DFT results

- BiAgS2 (Fd-3m): r2SCAN+rVV10 enthalpy of formation -0.33 eV per atom [measured: BiAgS2 (phase not stated): formation enthalpy = -118.6 kJ/mol (298 K, EMF)]
- Al2GaZr (I4/mmm): DFT (r2SCAN) enthalpy of formation -0.54 eV per atom
- BiTlSe2 (Amm2): DFT (PBE) enthalpy of formation -0.35 eV per atom
- Pd3Ca2Sb (R-3m): DFT (PBEsol) enthalpy of formation -0.80 eV per atom
- BiSBr (C2/m): r2SCAN+rVV10 enthalpy of formation -0.62 eV per atom [measured: BiSBr (Pnma): formation enthalpy = -168.2 kJ/mol (powder, 298 K, decomposition pressure measurements)]
- ZnNa2SiSe4 (I-42m): DFT (r2SCAN) enthalpy of formation -0.94 eV per atom
- 3R-TaS2: optB86b-vdW enthalpy of formation -1.13 eV per atom [measured: TaS2 (phase not stated): formation enthalpy = -354 kJ/mol, or -1.223 eV/atom (298.15 K)]
- Lu3ScPb2Po2 (R3m): DFT (r2SCAN) enthalpy of formation -0.82 eV per atom